hybrid DFT (HSE06) predicts that Fe3Al2Si4 (Cmcm, orthorhombic) has a density of states within about 0.4 eV of the Fermi level of 0.136 states/eV per atom.
mBEEF gives Ruddlesden–Popper Sr4V3O10 (remark: not the ground state) a density of states within about 0.4 eV of the Fermi level of 0.297 states/eV per atom, a spin polarisation near the Fermi level of 96.54 % and a largest spin moment on one atom of 1.104 μB.
SCAN+rVV10 predicts that Ca3CrN3 (Cmcm, orthorhombic) (lattice parameters set to Ca3TiN3 values) has a density of states within about 0.4 eV of the Fermi level of 0.185 states/eV per atom, a spin polarisation near the Fermi level of 56.22 % and a largest spin moment on one atom of 0.884 μB.
OFR2 gives Mo3GaC2 (P63/mmc) a density of states within about 0.4 eV of the Fermi level of 0.698 states/eV per atom.
DFT (PBEsol) predicts that SrMnIrAs2 (F222) has a density of states within about 0.4 eV of the Fermi level of 0.538 states/eV per atom and a largest spin moment on one atom of 2.447 μB.
DFT (PBEsol) predicts that NbVS2Se2 (P-3m1) (spins ferromagnetic) has a density of states within about 0.4 eV of the Fermi level of 0.597 states/eV per atom, a spin polarisation near the Fermi level of 13.93 % and a largest spin moment on one atom of 1.064 μB.
DFT (r2SCAN) predicts that Co2Ni3Cu2Al7 (Amm2, orthorhombic) (ε_biax = -1% in the (010) plane) has a density of states within about 0.4 eV of the Fermi level of 0.358 states/eV per atom, an energy relative to the unstrained cell of 2.845 meV/atom and a mean in-plane stress, positive in tension of -3.905 GPa.
DFT (r2SCAN) predicts that Zr2Nb3CrN6 (P3m1, trigonal) (spin-unpolarized) has a density of states within about 0.4 eV of the Fermi level of 0.450 states/eV per atom.
DFT-LDA predicts that NbRhPtPd (P4mm, tetragonal) (lattice parameters set to CrRhPtPd values) has a density of states within about 0.4 eV of the Fermi level of 0.843 states/eV per atom.
r²SCAN+D3(BJ) predicts that Hf4S2Se5Te (P3m1) has a density of states within about 0.4 eV of the Fermi level of 0.171 states/eV per atom.
DFT (PBEsol) gives TiVO4 (Pmc21, orthorhombic) (lattice parameters set to NbVO4 values) a density of states within about 0.4 eV of the Fermi level of 0.370 states/eV per atom, a spin polarisation near the Fermi level of 88.99 %, a shear modulus (Hill average) of 48.17 GPa, a Young's modulus (Hill average) of 117.3 GPa, a largest spin moment on one atom of 0.802 μB and a Poisson's ratio (Hill average) of 0.217.
Experiment gives unstrained Ni2Mo3O8 (hexagonal, polar honeycomb M2Mo3O8 type, P63mc) an ordered moment of 1.47 μB (single crystal, for Ni, 2 K, single-crystal neutron diffraction). SOGGA predicts that Ni2Mo3O8 (P63mc, hexagonal) (uniaxially strained by -1% along [0001]) (remark: doubtful: a label or description may not fit the structure that was computed) has a density of states within about 0.4 eV of the Fermi level of 0.408 states/eV per atom, a spin polarisation near the Fermi level of -37.66 % and a largest spin moment on one atom of 1.470 μB.
DFT (PBEsol) predicts that FeSi5 (I4/mcm) has a density of states within about 0.4 eV of the Fermi level of 0.495 states/eV per atom.
HISS predicts that Mo5Ge3 (I4/mcm, tetragonal) has a density of states within about 0.4 eV of the Fermi level of 0.470 states/eV per atom.
DFT (r2SCAN) gives YAgAl (Pnma, orthorhombic) a density of states within about 0.4 eV of the Fermi level of 0.544 states/eV per atom, a shear modulus (Hill average) of 46.28 GPa, a Young's modulus (Hill average) of 116.7 GPa, an energy relative to the Imm2 structure of 19.21 meV/atom, a Poisson's ratio (Hill average) of 0.261 and a longitudinal speed of sound in a polycrystal of 4.978 km/s.
DFT-LDA gives TaMnSe5 (P21/m, monoclinic) (uniaxially strained by +1.5% along [010]) (remark: not the ground state) a density of states within about 0.4 eV of the Fermi level of 0.399 states/eV per atom, a spin polarisation near the Fermi level of 28.65 % and a largest spin moment on one atom of 3.470 μB.
optPBE-vdW predicts that WCu2Al8 (C2/m) (on the lattice of WMo2Al8) has a density of states within about 0.4 eV of the Fermi level of 0.411 states/eV per atom.
DFT (PBEsol) predicts that SnGe5 (P21/m, monoclinic) (ε_biax = +1.5% in the (001) plane) has a density of states within about 0.4 eV of the Fermi level of 0.077 states/eV per atom, an energy relative to the unstrained cell of 4.377 meV/atom and a mean in-plane stress, positive in tension of 1.966 GPa.
DFT (r2SCAN) predicts that CrRhPd6 (P4/mmm, tetragonal) (ε_biax = -3% in the (110) plane) (remark: doubtful) has a density of states within about 0.4 eV of the Fermi level of 1.310 states/eV per atom, a largest spin moment on one atom of 3.346 μB, an energy relative to the unstrained cell of 16.02 meV/atom and a mean in-plane stress, positive in tension of -6.250 GPa.
rev-vdW-DF2 predicts that MoReS2Te2 (Imm2, orthorhombic) (ε_biax = -1.6% in the (001) plane) has a density of states within about 0.4 eV of the Fermi level of 0.394 states/eV per atom.
DFT (r2SCAN) gives CaNbO2 (R-3m, rhombohedral) a density of states within about 0.4 eV of the Fermi level of 0.278 states/eV per atom.
DFT (PBEsol) gives W2Mo2P5As3 (Cm) a density of states within about 0.4 eV of the Fermi level of 0.220 states/eV per atom.
WC predicts that MoCo2Al (Fm-3m, cubic) (AFM ↑↓↑↓) (remark: doubtful) has a density of states within about 0.4 eV of the Fermi level of 1.093 states/eV per atom.
r²SCAN+SOC gives Pd5AuSn3 (P63/mcm, hexagonal) (2.5 GPa) a density of states within about 0.4 eV of the Fermi level of 0.310 states/eV per atom.
SCAN+rVV10 predicts that Hf8GaN4 (I4/m) has a density of states within about 0.4 eV of the Fermi level of 0.447 states/eV per atom.
HISS predicts that Ru2VO6 (P42/mnm, tetragonal) has a density of states within about 0.4 eV of the Fermi level of 0.187 states/eV per atom.
DFT (r2SCAN) predicts that Fe2Au5Si (Pbam) (remark: not the ground state) has a density of states within about 0.4 eV of the Fermi level of 0.485 states/eV per atom, a spin polarisation near the Fermi level of -43.64 % and a largest spin moment on one atom of 3.232 μB.
DFT (PBEsol) predicts that Pd3Se4 (Fd-3m, cubic) has a density of states within about 0.4 eV of the Fermi level of 0.511 states/eV per atom, a shear modulus (Hill average) of 15.19 GPa, a Young's modulus (Hill average) of 43.45 GPa, an elastic constant C11 of 121.0 GPa, an elastic constant C12 of 94.44 GPa and an elastic constant C44 of 16.63 GPa.
MS0 gives K4NiO4 (C2/m, monoclinic) (spin-unpolarized) a density of states within about 0.4 eV of the Fermi level of 0.974 states/eV per atom.
DFT (r2SCAN) gives UPt2In (I4/mmm, tetragonal) (ε_biax = +1% in the (001) plane) (remark: doubtful) a density of states within about 0.4 eV of the Fermi level of 0.909 states/eV per atom, a largest spin moment on one atom of 2.207 μB, an energy relative to the unstrained cell of 1.943 meV/atom and a mean in-plane stress, positive in tension of 1.522 GPa.
r²SCAN-L gives cadmium germanium phosphide (Cm, monoclinic) a density of states within about 0.4 eV of the Fermi level of 0.240 states/eV per atom.
hybrid DFT (HSE06) gives Ga2B4N5As (P3m1) (on the lattice of Ga2B4N5P) a density of states within about 0.4 eV of the Fermi level of 0.175 states/eV per atom.